Calculated properties

Calculations on HfTiSi2 [Pmc21] with DFT-LDA yield a volume of 15.3 Å³ per atom.
In experiments on unstrained Li8SnO6 (R-3), the volume is 8.77 Å³/atom (diffraction). Calculations on Li8SnO6 [R-3] (-2% biaxial strain in the (10-10) plane) with rigid-ion Morse (force field) yield a volume of 8.8 Å³ per atom.
As measured, NiO (Fm-3m) has a volume of 9.08 Å³/atom (diffraction). Calculations on tetragonal NiO (nickel(II) oxide) [P4/nmm] with rev-vdW-DF2 yield a volume of 10.4 Å³ per atom.
With PET-OMAD-S (machine-learned potential), we obtain for Sn2Ge2Se3Te [P4/mmm] (at 0.5 GPa) a volume of 24.9 Å³ per atom.
Calculations on orthorhombic ordered Ga0.5Al0.5P [Pmn21] with GGA-PBE yield a volume of 21.1 Å³ per atom.
Calculations on trigonal LiBSe2 [P3m1] (-1.5% (0001) biaxial strain) with MACE-MPA-0 (machine-learned potential) yield a volume of 18.4 Å³ per atom.
With MACE-MPA-0 (machine-learned potential), we obtain for monoclinic CuGaAsCl [Cc] a volume of 24.0 Å³ per atom.
Experiment gives LaAs (Fm-3m) a volume of 29.09 Å³/atom (diffraction). Calculations on LaAs [F-43m] with GGA-PBEsol yield a volume of 37.9 Å³ per atom.